First-principles data

At the GGA-PBEsol level, the (10-11) face of rhombohedral Al2Li3 [R-3m] (11.1 Å thick film) shows a calculated band gap of 0.00 eV. At the GGA-PBEsol level, a slab cut parallel to the (111) plane of Cd3Ca (about 13 Å thick, with lanthanum in place of the outermost calcium) shows a calculated band gap of 0.00 eV. At the HSE06@PBE level, tetragonal Al4PSb3 [I-42m] shows a calculated band gap of 1.64 eV. According to r2SCAN+D3(BJ), a 2D sheet of monoclinic Zr2Hf3S10 [C2/m] (2-layer stack) has a calculated band gap of 1.47 eV. At the vdW-DF-cx level, trigonal Cd6S3TeSe2 [P31m] shows a calculated band gap of 0.59 eV. According to LDA, the (100) face of orthorhombic HfGeO4 [Cmmm] (12.9 Å thick film) has a calculated band gap of 1.27 eV. According to HSE06@PBE, the (0001) face of β-Ge3N4 (7.7 Å thick film) has a calculated band gap of 2.06 eV. According to GW (G0W0@PBE), triclinic GaIn3Se4 [P1] has a calculated band gap of 1.33 eV. In experiments on WS2 (R3m), the band gap is 2.56 eV (film, 1 layer, UPS and inverse photoemission). At the LDA level, a sheet of 3R-WS2 [R3m] (1 layer) shows a calculated band gap of 1.82 eV. When InBr (Cmcm) is measured, the band gap is 2.13 eV (an indirect exciton gap, at 2 K, by wavelength-modulated absorption, on a single crystal). According to rev-vdW-DF2, a 2D sheet of orthorhombic InBr [Cmcm] (2-layer stack) has a calculated band gap of 1.48 eV. At the PW91 level, monoclinic Zn5AuAgMg5 [Pm] shows a calculated band gap of 0.00 eV. According to optB86b-vdW, the (11-20) face of hexagonal Cu2Th [P6/mmm] (10.8 Å thick film) has a calculated band gap of 0.00 eV. According to MS2, the (11-20) face of rhombohedral Ga2NP [R3m] (5.3 Å thick film) has a calculated band gap of 0.95 eV. According to rSCAN, HfWO5 [Pm] has a calculated band gap of 1.84 eV. According to HSE, trigonal Hg2CdSeTe2 [P3m1] has a calculated band gap of 0.20 eV. At the HSE06@PBE level, the (100) face of orthorhombic SnSiO4 [Pmn2_1] (8.9 Å thick film) shows a calculated band gap of 2.23 eV. At the GGA-PBEsol level, the (100) surface of ScInN2 [C2/m] (9.7 Å film) shows a calculated band gap of 0.00 eV. At the HSE06@PBE level, the (010) face of orthorhombic SnGeSi4 [Imm2] (6.0 Å slab, dangling bonds saturated with H) shows a calculated band gap of 1.59 eV. At the GGA-PBE level, trigonal Sn2CdNi [P-3m1] shows a calculated band gap of 0.00 eV. At the HSE06@PBE level, orthorhombic Zn3O2S [Imm2] shows a calculated band gap of 1.59 eV. As measured, TaYBa2O6 (Fm-3m) has a band gap of 4.6 eV (powder, diffuse reflectance). According to GGA-PBE, double perovskite TaYBa2O6 [Fm-3m] has a calculated band gap of 3.43 eV. According to LDA, the (10-10) face of hexagonal NbSiC2 [P6_3mc] (13.7 Å thick film) has a calculated band gap of 0.00 eV. At the GGA-PBEsol level, the (11-20) face of rhombohedral NiCoVSi3 [R3m] (3.8 Å thick film) shows a calculated band gap of 0.00 eV. According to HSE06@PBE, a 2D sheet of trigonal GaInSe2 [P3m1] (layer count 1) has a calculated band gap of 2.35 eV.